Calculated properties

Formula; Symmetry; Method; a-axis lattice constant [Å]; measured
Cs2AgBiBr6; Fm-3m; DFT-r2SCAN; 11.34; a = 11.25 Å (cubic double perovskite, powder X-ray diffraction)